Calculated properties

crystal  symmetry  system  functional  result  measured
PdAu3Sn  P3m1  -1.5% biaxial strain in the (0001) plane  PBE  mean atomic volume 20.1 Å³ per atom  -
HfSeTe  -  isolated sheet, biaxially strained in plane by +1.5%  RPBE  strain energy Es 3.237 meV atom⁻¹; average in-plane stress (tensile positive) 0.883 N/m  -
Ni7AuIn4  P-6m2  -  PW91  mean density of states in a window of roughly ±0.4 eV centred on EF 0.669 states/eV per atom  -
tetragonal TiNbSr2O6  P4/mmm, #123  shear strain of +2.25% between the [110] and [001] directions  PBE  average nearest-neighbor distance ⟨dNN⟩ 2.144 Å; minimum distance from Sr to its nearest neighbors 2.726 Å; longest Sr–neighbour distance in the first coordination sphere 2.951 Å  -
M-type lutetium tantalate  -  -  SevenNet-0 (machine-learned potential)  mean atomic volume 12.0 Å³ per atom  LuTaO4 (P2/c): volume = 11.92 Å³/atom (diffraction)
trigonal AlBN2  P3m1, #156  under 4 GPa  PBEsol  total (electronic + ionic) dielectric constant 10.1  -
zirconium dibromide (ZrBr2)  -  isolated sheet, using the ZrI2 cell parameters  GLLB-SC  calculated band gap Eg 0.56 eV  -
ReMoS2Te2  -  isolated sheet, uniaxial strain of -2.4% parallel to the shortest primitive vector  PET-OMAD-S (machine-learned potential)  strain energy Es 1.729 meV atom⁻¹; uniaxial stress (tension positive) 0.076 N/m  -